Calculated properties

| crystal | symmetry | system | functional | remark | result | lab value |
|---|---|---|---|---|---|---|
| NTiZr | #31 | - | DFT-PBE | - | DOS near E_F (about ±0.2 eV) 0.511 states/eV per atom | - |
| ordered W₀.₅Mo₀.₅Se₂ | - | two-dimensional (2D) nanosheet, -2.4% biaxial strain in its plane | DFT-PBEsol | - | E_strain 17.97 meV per atom; average in-plane stress (tensile positive) -3.937 N/m | - |
| Co₅IrMoTa | #38 | +3% biaxial strain in the (001) plane | DFT-PBEsol | - | net spin moment 0.23 μ_B/atom | - |
| TiSiN2O | Cc | - | SevenNet-0 (machine-learned potential) | - | volume 14.5 Å^3/atom | - |
| ordered W₀.₇₅Mo₀.₂₅Se₁.₂₅Te₀.₇₅ | #156 | -1.5% biaxial strain in the (0001) plane, other dimensions held | rev-vdW-DF2 | - | average nearest-neighbor distance 2.604 Å; minimum distance from Te to its nearest neighbors 2.715 Å; largest Te–ligand distance in the first coordination shell 2.724 Å | - |
| CoC2N2S2 | - | sheet | rSCAN | - | maximum atom-resolved spin moment 0.824 Bohr magnetons | - |
| InAl3O6 | Cm | - | LAK | doubtful: it includes the strain energy of another functional's geometry | formation energy -2.84 eV atom⁻¹ | - |
| low kalsilite (AlKO₄Si) | - | - | WC | - | hole effective mass (harmonic mean over directions) 1.892 mₑ | - |
| ordered LiCl₀.₈Br₀.₂ | #139 | at 4 GPa | PW91 | doubtful | electron effective mass m* 0.46 mₑ | - |
| cristobalite-like BO₄P | - | +1% uniaxial strain along [100], other dimensions held | MACE-MPA-0 (machine-learned potential) | - | E_strain 0.532 meV per atom; longitudinal stress in uniaxial tension (+) or compression (−) 1.550 GPa | - |
| ordered Cd₀.₇₅Zn₀.₂₅S₀.₇₅Se₀.₂₅ | #160 | +2.4% biaxial strain in the (10-10) plane | PET-OMat-S+D3(BJ) (machine-learned potential) | without LO-TO splitting | highest phonon wavenumber at q = 0 (without LO–TO splitting) 280 1/cm | - |
| LaY5O9 | Cm | +1.6% biaxial strain in the (001) plane | PET-OMAD-S (machine-learned potential) | - | E_strain 5.405 meV per atom; half-trace of the in-plane stress tensor (compression negative) 3.742 GPa | - |
| wurtzite Si₀.₅Ge₀.₅ | - | +1% uniaxial strain along [1-100] | DFT-PBE | - | volume 22.1 Å^3/atom | - |
| MgO₄SnZn | #74 | - | DFT-PBEsol | doubtful | mean high-frequency relative permittivity 4.689 | - |
| Al₃As₆Ga₂In | #8 | -1.5% biaxial strain in the (001) plane, other dimensions held | revPBE+D3(BJ) | - | calculated VBM–CBM gap 0.84 eV | - |
| Br₆K₂Se | #225 | +0.5% uniaxial strain along [110] | DFT (LDA) | - | calculated min. direct gap 1.673 eV | - |
| AgLaO₃ | #167 | started as R3c | LAK | doubtful: it includes the strain energy of another functional's geometry | formation energy -1.96 eV atom⁻¹ | - |
| CoFeNi₄Pt₂ | #47 | -0.8% biaxial strain in the (001) plane | DFT (LDA) | - | largest Co–ligand distance in the first coordination shell 2.530 Å; lattice strain perpendicular to the (001) planes 0.960 % | - |
| MgS₃Zn₂ | #156 | - | GW (G0W0 from PBEsol) | - | calculated min. direct gap 3.517 eV | - |
| BiNaO₆SnTi | #146 | -3% uniaxial strain along [11-20], other dimensions held | DFT-PBEsol | - | E_strain 9.803 meV per atom; longitudinal stress in uniaxial tension (+) or compression (−) -8.223 GPa | - |
| B₂Ga₃N₅ | #119 | - | TPSS | - | volume 9.1 Å^3/atom | - |
| Au₃Cu₃Sn₂ | #38 | +1.12% shear strain between [001] and [100] | PET-OMat-S (machine-learned potential) | doubtful: it relaxed to a cell whose proportions differ from the given one's by over 8% | E_strain 0.235 meV per atom; shear stress 0.388 GPa | - |
| Hf₂S₆Zr | - | two-dimensional (2D) nanosheet | HSE06@PBE | - | calculated min. direct gap 2.247 eV | - |
| InO₄V | #88 | +1.5% uniaxial strain along [110] | hybrid DFT (HSE06) | doubtful: the step to a band edge, which was taken from another method's bands, may not hold here | calculated VBM–CBM gap 3.06 eV | - |
| SSeSn | - | two-dimensional (2D) nanosheet | DFT (LDA) | doubtful | IP 6.01 eV | - |
| cubic MnO₃Sr | - | at 4.5 GPa | rVV10 | - | volume 11.1 Å^3/atom | MnO3Sr (P63/mmc) at ambient pressure: volume 11.64 Å³/atom (diffraction) |
| ordered Sn₀.₇₅Ge₀.₂₅O | #8 | - | HSE06@PBE | - | calculated VBM–CBM gap 2.15 eV | - |
| ordered Ga₀.₇₅Al₀.₂₅P₀.₂₅As₀.₇₅ | #8 | +2.4% biaxial strain in the (010) plane, other dimensions held | DFT (r2SCAN) | - | average nearest-neighbor distance 2.447 Å; minimum distance from As to its nearest neighbors 2.465 Å; largest As–ligand distance in the first coordination shell 2.523 Å | - |
| Ta3CN2 | Amm2 | +0.8% uniaxial strain along [100] | DFT-PBEsol | - | largest Ta–ligand distance in the first coordination shell 2.180 Å; mean transverse normal strain -0.161 % | - |
| GaTe | - | sheet, +1.6% biaxial strain in its plane | hybrid DFT (HSE06) | - | IP 5.67 eV | - |
| ordered In₀.₂₅Ga₀.₇₅Se₀.₇₅S₀.₂₅ | #156 | -2% biaxial strain in the (0001) plane | PBE+D3(BJ) | - | lowest Γ-point phonon frequency excluding acoustic modes (imaginary reported as negative) 18.91 1/cm | - |
| HfO2 | P42/nmc | at 6 GPa | HSE06@PBE | - | calculated VBM–CBM gap 6.40 eV | HfO2 (phase not stated) at ambient pressure: band gap 5.5 eV (approximate) |